Calculated properties

Compound & Space group & Case & Theory & Remark & Average volume per atom [Å^3/atom] & measured \\
\hline
Hf3As4 & C2/m & - & r²SCAN & - & 22.2 & - \\
Eu-Mg-Y compound Eu3Mg4Y & P4/mmm & - & GGA-PBEsol & - & 29.4 & - \\
Mn-Ga-Al-In compound Mn2Ga2AlIn & Amm2 & - & r²SCAN & doubtful & 17.7 & - \\
MgNi2Te3 & P6322 & - & PBEsol+SOC & - & 20.1 & - \\
tungsten(IV) selenide & P-6m2 & at a pressure of 0.5 GPa & GFN1-xTB (tight binding) & - & 19.2 & WSe2 (P63/mmc) at ambient pressure: volume = 20.15 Å³/atom (diffraction) \\
Pd-Fe-Pt compound Pd3FePt4 & P4/mmm & - & DFT-LDA & - & 14.1 & - \\
CBrN & I4mm & at 4 GPa & r²SCAN+D3(BJ) & - & 19.8 & - \\
ordered Hf0.25Zr0.75N & C2/m & uniaxial [100] strain of +1.5% & GGA-PBEsol & - & 11.8 & - \\